First-principles data

wurtzite lithium iodide, Br substituting for I, 1 in every 18 substituted
functional: PBE0
calculated largest eigenvalue gap in the neighborhood of the Fermi level: 6.192 eV
calculated occupied-unoccupied gap: 6.192 eV
measured: LiI (P63mc): optical gap 6.12 eV (film, exciton spectrum)

CdHgSeTe [P3m1], neutral Se vacancy, 36-atom cell, from the pure elements
functional: LDA
E_f: 1.97 eV

PdF2 [Pa-3], (001) surface, 5.3 Å film
functional: GGA-PBE
remark: doubtful: the cells may differ in a second way, such as a distortion that only some of them made, so their differences needn't come from the stated change
electron affinity: 6.17 eV

(001)-oriented iron(II) fluoride surface [P4₂/mnm], 5.6 Å thick
functional: GGA-PBEsol
remark: not the ground state
average nearest-neighbor distance: 1.922 Å
geometric slab thickness excluding atomic radii: 4.075 Å
shortest interatomic contact: 1.914 Å